Calculated properties

1. monoclinic C6HF5O in No. 9: r2SCAN+D3(BJ)-ATM (remark: doubtful) direction-averaged hole mass mh (harmonic mean) 6.951 m₀
2. trigonal Zr3NbIn2C2 in No. 156: PBEsol atomic volume 17 Å^3/atom
3. orthorhombic Ta3W3Ru2 in No. 71: HSE06 density of electronic states g(E) within roughly 0.2 eV on either side of the Fermi level 0.777 states/eV per atom
4. rhombohedral Al8PAs5Sb2 in No. 160: HSE06 unit-cell edge length a 4.080 angstrom, unit cell dimension c 80.14 angstrom, mass density 3.728 g cm⁻³, average nearest-neighbour interatomic distance 2.466 angstrom, min. As–1NN distance 2.455 angstrom, largest As–ligand distance in the first coordination shell 2.485 angstrom
5. rhombohedral Rb2Cu6SnGe in No. 160: revTPSS calculated energy band gap 0.0 eV
6. monoclinic Hf2S3Se in No. 8: rVV10 atomic volume 29 Å^3/atom
7. orthorhombic Ru3Pd3Al5Sn in No. 35: PBEsol density of electronic states g(E) within roughly 0.4 eV on either side of the Fermi level 0.260 states/eV per atom
8. orthorhombic MoO3 in No. 63: r2SCAN+rVV10 atomic volume 12 Å^3/atom; vs observed: MoO3 (Pnma): volume = 12.69 Å³/atom (diffraction)
9. In5AlN4P2 in R3: PET-OMAD-S (machine-learned potential) elastic modulus C44 35.84 GPa, Poisson's ratio (Voigt–Reuss–Hill average) 0.315, Vickers hardness (empirical model) 6.371 GPa, polycrystalline longitudinal sound velocity 5.242 km s⁻¹, transverse sound velocity vt of the polycrystalline aggregate 2.722 km s⁻¹, Debye temperature derived from elastic moduli 349.5 K
10. Cu3Au-type Ni3In, sheared by +5.4% between the [110] and [001] axes: PBEsol+SOC density of electronic states g(E) within roughly 0.2 eV on either side of the Fermi level 1.056 states/eV per atom, maximum local spin moment 0.246 μ_B, highest atom-resolved orbital moment mL in absolute value 0.021 μ_B
11. cubic CaY2O4 in No. 227: CAM-B3LYP bulk modulus 121 GPa
12. tetragonal Ni6CoSi7 in No. 123, -1.5% biaxial strain in (100), no Poisson relaxation: HSE06 density of electronic states g(E) within roughly 0.4 eV on either side of the Fermi level 0.204 states/eV per atom, strain energy 6.540 meV/atom, direction-averaged in-plane stress σip (positive for tension) -6.377 GPa
13. Zn5CuSiO8 in Immm: SevenNet-0 (machine-learned potential) frequency of the lowest Γ-point optical mode (negative values denote imaginary frequencies) 27.03 cm⁻¹
14. rhombohedral V3Nb2 in No. 166: SevenNet-l3i5 (machine-learned potential) atomic volume 15 Å^3/atom
15. C9H5N in P-1, at 2 GPa: SCC-DFTB+LJ (tight binding) (remark: doubtful) me* 9.14 m₀
16. Cs2GeF2Br2Cl2 in Fmmm: PBEsol atomic volume 30 Å^3/atom